Calculated properties

Formula; Symmetry; System; Theory; Remark; Result; expt.
W4S3Se4Te; P3m1; at 1 GPa; PET-OMat-S+D3(BJ) (machine-learned potential); -; average volume per atom 19.2 A^3/atom; -
cubic potassium hexabromoselenate; Fm-3m, No. 225; under uniaxial strain of +1% in the [110] direction, other dimensions fixed; rSCAN; -; theoretical direct band gap 2.224 eV; -
rock-salt HgS; Fm-3m; at 2 GPa; PET-OMat-S (machine-learned potential); -; average volume per atom 21.1 A^3/atom; HgS (F-43m) at ambient pressure: volume = 25.05 Å³/atom (diffraction)
rhombohedral HfSi₄CGe₄; R3m, No. 160; -; MS2; doubtful: it includes the strain energy of another functional's geometry; formation enthalpy 0.34 eV/atom; -
hexagonal Ba₃SeTe₂; P-6m2, No. 187; P-6m2 configuration, 19% heteroatomic pairs; GGA-PBE; doubtful: it includes the strain energy of another functional's geometry; formation enthalpy -1.81 eV/atom; -
rock-salt niobium nitride; -; -; revPBE; -; "density of electronic states g(E) within roughly 0.2 eV on either side of the Fermi level 0.455 states/eV per atom; mean magnitude of the group velocity on the Fermi surface 8.655 10⁵ m/s"; -
orthorhombic TiW₂CN₂; Amm2, No. 38; -; DFT-LDA; -; formation enthalpy -0.97 eV/atom; -
rhombohedral LiAgTa₂O₆; R3, No. 146; -; GGA-PBEsol; -; m_e* 0.85 m₀; -
tungsten ditelluride; -; atomically thin sheet; Stillinger-Weber (force field); -; average in-plane Young's modulus Y_2D 83.64 N/m; -
W; Im-3m; -; GGA-PBEsol; -; average volume per atom 15.7 A^3/atom; volume = 15.85 Å³/atom (diffraction)
TmNi2B2C; I4/mmm; +3% shear strain between [001] and [100]; GGA-PBE; -; "nearest-neighbor distance averaged over all atoms 1.852 angstrom; shortest bond length from Ni to its first coordination sphere 2.077 angstrom; maximum distance from Ni to its first-shell neighbors 2.096 angstrom"; -
rhombohedral magnesium tin nitride; R3m, No. 160; -; GGA-PBEsol; -; "mass density 5.047 g cm⁻³; nearest-neighbor distance averaged over all atoms 2.047 angstrom; unit cell dimension a 3.405 angstrom; c 16.81 angstrom; first-shell ⟨d⟩ at the Sn site 1.992 angstrom"; -
tungsten disulfide; -; atomically thin sheet, uniaxial Δa/a_0 = +1.5%, with a the shortest lattice vector; WC; -; theoretical direct band gap 1.838 eV; -
tetragonal PbCdI₄; P4/mmm, No. 123; -; TPSS; doubtful: the gap is so narrow that the bands may be inverted; m_e* 0.36 m₀; -
B2 AlNi; Pm-3m; -; EAM (force field); -; average volume per atom 11.4 A^3/atom; volume = 11.96 Å³/atom (diffraction)
CrGeAs; Pbca; -; GGA-PBE; -; average volume per atom 17.6 A^3/atom; -